* B₃Be₂Cu₃Te₈ (space group P222₁, orthorhombic): r2SCAN+rVV10 total magnetic moment per atom 0.00 Bohr magnetons per atom
* Nb₄Se₈Ti (space group P6₃/mmc, hexagonal): r2SCAN+rVV10 highest magnetic moment on any atom 0.60 μB, volume magnetization μ0M 0.01 T, magnitude of the spin polarization at the Fermi level 44 %, magnetic energy difference ΔE = E_other − EFM (lowest-energy other order) 26 meV per magnetic atom
* La8AuGaAl6O24 (space group P-1), (101) surface: DFT-r2SCAN surface formation energy 1.21 J m⁻²
* (110) Na₂Se₅Si₂ surface (space group Cmcm, orthorhombic): r2SCAN+rVV10 ionization potential (IP) 5.44 eV
* Li7Co8AuC32O32 (space group R3m): DFT-r2SCAN formation enthalpy -0.79 eV/atom
* O₃₅STa₁₂Y₄ (space group Pm, monoclinic): r2SCANh formation enthalpy -3.25 eV/atom
* BeGe₃HfSeZr (space group P4/nmm, tetragonal), compare: mixture: BEEF-vdW against the same mixture relaxed again formation energy from competing phases (BEEF-vdW) 43 meV/atom
* Ru₂Ti₃V₂ (space group R3̄m, rhombohedral): DFT-r2SCAN total magnetic moment per atom 0.00 Bohr magnetons per atom
* (0001) BGe₃Hf₅ surface (space group P6₃/mcm, hexagonal): DFT-r2SCAN surface formation energy 2.04 J m⁻²
* Mn₃S₄V (space group R3̄m, rhombohedral): r2SCAN+rVV10 highest magnetic moment on any atom 4.27 μB, volume magnetization μ0M 0.00 T, magnetic energy difference ΔE = E_other − EFM (lowest-energy other order) -119 meV per magnetic atom
* Fe₃Si (space group Pm3̄n, cubic): DFT-r2SCAN mean atomic volume 11.6 Å³ per atom [experiment: Fe3Si (Fm-3m): volume 11.24 Å³/atom (diffraction)]
* (112̄) double perovskite La₂MgMnO₆ surface: r2SCAN+U ionization potential (IP) 6.22 eV
* MgHfO3 (space group R-3): DFT-HSE06 calculated minimum direct band gap 6.78 eV
* KTaW8Se6S12 (space group P63/mmc): a learned potential, on slabs that it relaxed and DFT didn't Wulff-averaged surface energy from slabs optimized by a machine learning interatomic potential without DFT relaxation 0.35 J m⁻², area fraction of the dominant facet family in the Wulff shape (MLIP-relaxed slabs, no DFT relaxation) 78 %, flatness of the Wulff polyhedron based on surface slabs relaxed only with a machine-learned force field 7.86, elongation of the equilibrium crystal shape from slabs relaxed with a machine-learned potential rather than DFT 1, sphericity Ψ of the Wulff construction from slabs optimized with a machine-learned interatomic potential and not with DFT 0.51
* (012) Ga₃Ge₂InS₂ surface (space group P222₁, orthorhombic): DFT-r2SCAN surface formation energy 0.66 J m⁻²
* CaGe2O5 (space group Pbam): DFT-HSE06 calculated minimum direct band gap 4.89 eV, mass density 5.07 g/cm³, signed distance to the hull of all other phases (positive above) 5 meV/atom [experiment: CaGe2O5 (phase not stated): density 4.86 g/cm³]